Calculated properties

Cu$_{2}$Au [P$\bar{3}$m1] / rev-vdW-DF2 / DOS near E$_{F}$ (about ±0.2 eV): 0.298 states/eV per atom / average band velocity magnitude at E$_{F}$: 10.57 10⁵ m/s
HfZr3S8 [P-42m], at 6 GPa / optB88-vdW / calculated energy band gap: 0.9 eV
C14 Laves phase Fe$_{2}$Ti [P6$_{3}$/mmc], biaxial ε$_{∥}$ = +2%, (11$\bar{2}$0) plane / MACE-MPA-0 (machine-learned potential) / strain energy E$_{s}$: 8.401 meV per atom / mean in-plane stress (negative in compression): 5.167 GPa
GaCu [Pm$\bar{3}$m] / PBE+D3(BJ)+SOC / DOS near E$_{F}$ (about ±0.2 eV): 0.348 states/eV per atom / average band velocity magnitude at E$_{F}$: 10.53 10⁵ m/s
ordered Rb$_{0.5}$K$_{0.5}$Cl [P4/mmm], +1% strain applied along the [100] axis / MACE-MPA-0 (machine-learned potential) / average volume per atom: 35 A^3/atom
GaIn$_{3}$Sb$_{2}$P$_{2}$ [Cmm2], under an applied pressure of 3 GPa / PBE+D3(BJ) / calculated energy band gap: 0.0 eV
MoWS$_{2}$Se$_{2}$ [P$\bar{6}$m2] / SevenNet-l3i5+D3(BJ) (machine-learned potential) / Hill shear modulus: 23.47 GPa / Hill-averaged Young's modulus: 62.01 GPa / single-crystal elastic constant C11: 172.2 GPa / single-crystal elastic constant C12: 77.01 GPa / single-crystal elastic constant C13: 17.54 GPa / single-crystal elastic constant C33: 56.69 GPa
KMo3Se3 [P63/m] / CHGNet 0.3.0 (machine-learned potential) / average volume per atom: 25 A^3/atom
Al$_{3}$GaIn$_{3}$Sb$_{7}$ [R3m] / MACE-MPA-0 (machine-learned potential) / bulk modulus K: 45 GPa
Sb2Te [P4/nmm] / LDA / DOS near E$_{F}$ (about ±0.2 eV): 0.518 states/eV per atom
Zr$_{2}$Ba$_{2}$Ge$_{3}$O$_{12}$ [R$\bar{3}$] / PET-OMat-S (machine-learned potential) (remark: without LO-TO splitting) / top zone-centre optical mode: 672 1/cm
Al$_{3}$GaP$_{3}$As [R3m], +1.2% strain applied along the [0001] axis / GFN1-xTB (tight binding) / average volume per atom: 22 A^3/atom
MoW$_{4}$NbC$_{6}$ [P$\bar{6}$m2], (0001)-plane biaxial strain: -3%, cell clamped out of plane / revPBE / calculated energy band gap: 0.0 eV
NiGeC [F$\bar{4}$3m] / PBE / average volume per atom: 12 A^3/atom
MnCr2O4 [F-43m] / HSE06 / calculated energy band gap: 3.7 eV; vs measured: MnCr2O4 (Fd-3m): band gap = 2.5 eV (single crystal, 10 K, optical conductivity onset from reflectivity)
Pb7S2Se5 [Immm] / PET-MAD-S 1.6 (machine-learned potential) / frequency of the lowest Γ-point optical mode (negative values denote imaginary frequencies): -41.65 1/cm
FeLi$_{3}$P$_{2}$O$_{8}$ [P2$_{1}$/m] / r²SCAN / largest local magnetic moment (spin contribution): 4.170 μB
defect chalcopyrite zinc indium telluride, biaxial ε$_{∥}$ = -1.6%, (001) plane / PBE / average volume per atom: 35 A^3/atom
SnZrSr$_{2}$O$_{6}$ [I4/m], biaxial ε$_{∥}$ = -0.8%, (100) plane / PBEsol / strain energy E$_{s}$: 1.874 meV per atom / mean in-plane stress (negative in compression): -2.578 GPa
CoNaCs$_{2}$F$_{6}$ [R$\bar{3}$m], biaxial ε$_{∥}$ = -0.5%, (0001) plane / PBEsol / largest local magnetic moment (spin contribution): 2.985 μB / strain energy E$_{s}$: 0.201 meV per atom / mean in-plane stress (negative in compression): -0.349 GPa
Mo$_{6}$C$_{5}$ [C2/m] / PBE / ΔE$_{f}$: 0.0 eV per atom
ZrTi$_{2}$PbO$_{6}$ [P4/mmm] / PBEsol / magnetic moment per atom: 0.0 μB/atom
Pt$_{2}$SnSe$_{6}$ [P$\bar{3}$m1], +3% strain applied along the [0001] axis / r²SCAN / calculated energy band gap: 0.0 eV
MnAgRb$_{2}$F$_{6}$ [Fm$\bar{3}$m], ε = +1.6% along [111], all other strain components zero / PBEsol / calculated energy band gap: 0.0 eV
yttrium niobate [P2$_{1}$/c], -2.4% strain applied along the [001] axis / PBE / maximum distance from Nb to its first-shell neighbors: 2.057 Å / mean ε$_{trans}$: 0.793 %
ordered Sc$_{0.75}$In$_{0.25}$N [R$\bar{3}$m], -3% strain applied along the [0001] axis / PET-MAD-S 1.6 (machine-learned potential) / average volume per atom: 11 A^3/atom
titanium monocarbide [Fm$\bar{3}$m], in the unit cell of VC / PBE / Poisson's ratio (Hill): 0.253 / longitudinal acoustic velocity (polycrystalline average): 11.40 km/s / speed of sound (shear waves, polycrystal): 6.557 km/s / Debye temperature derived from elastic moduli: 1044 K; vs measured: unstrained TiC (Fm-3m): longitudinal speed of sound = 10.03 km/s (298 K), transverse speed of sound = 6.1 km/s (ceramic, 96% dense, pulse-echo ultrasonic), Debye temperature = 845 K (calorimetric, per gram-atom of alloy, low-temperature heat capacity); unstrained TiC (face centered cubic, Fm-3m): Poisson's ratio = 0.19
ordered Zr$_{0.5}$Ti$_{0.5}$O$_{2}$ [C2/m] / rigid-ion Morse (force field) (remark: without LO-TO splitting) / top zone-centre optical mode: 987 1/cm; vs measured: Zr0.5Ti0.5O2 (zirconium titanate, Zr/Ti disordered, Pbcn): highest zone-centre phonon = 790 cm⁻¹ (powder, Raman spectroscopy)
NiPdSi$_{2}$ [P2$_{1}$/m], biaxial ε$_{∥}$ = +0.75%, (001) plane / PBEsol / a-axis lattice constant: 7.956 Å / unit-cell parameter b: 3.427 Å / c: 7.891 Å / ρ$_{calc}$: 6.861 g/cm³ / mean nearest-neighbour distance: 2.341 Å / shortest center-to-vertex distance in the Si coordination polyhedron: 2.309 Å
zincblende gallium(III) phosphide / r²SCAN (remark: doubtful: it includes the strain energy of another functional's geometry) / total energy per atom referenced to the wurtzite (B4) structure: -10.27 meV per atom
stannite-type copper magnesium tin selenide / PET-OMAD-S+D3(BJ) (machine-learned potential) / ΔE$_{f}$: -0.4 eV per atom
MnTb$_{2}$S$_{4}$ [Cmc2$_{1}$] / PBE / a-axis lattice constant: 3.809 Å / unit-cell parameter b: 12.36 Å / c: 12.88 Å